Q: What does LDA give for rhombohedral SnZnO₃ in No. 155?
A: The calculated smallest direct gap is 1.039 eV.
When SnZnO3 (R-3) is measured, the band gap is 3.7 eV (powder, optical absorption).

Q: What does HSEsol give for InN ((0001) biaxial strain, ε = +1%) (remark: doubtful: the step to a band edge, which was taken from another method's bands, may not hold here)?
A: The calculated smallest direct gap is 0.624 eV.
When unstrained InN (P63mc) is measured, the band gap is 0.7 eV (approximate).